DFT results

Crystal, Symmetry, Theory, Result, observed
rock-salt SnTe, Fm-3m, LDA, shear modulus (Hill average) 33.57 GPa; Young's modulus (Hill average) 82.55 GPa; elastic constant C11 149.3 GPa; elastic constant C12 1.63 GPa; elastic constant C44 18.55 GPa; Poisson's ratio (Hill average) 0.229, "shear modulus = 20.8 GPa (isotropic average of measured elastic constants), Young's modulus = 51.2 GPa (ultrasonic pulse echo), C11 = 112.5 GPa (298 K), C12 = 7.5 GPa (298 K), C44 = 9.69 GPa (298 K), Poisson's ratio = 0.267 (isotropic average of measured elastic constants)"
trigonal In6P2As3Sb, "P3m1, #156", GGA-PBEsol, shear modulus (Hill average) 25.23 GPa; Young's modulus (Hill average) 65.74 GPa; elastic constant C11 90.73 GPa; elastic constant C12 42.18 GPa; elastic constant C13 31.22 GPa; elastic constant C33 109.6 GPa, -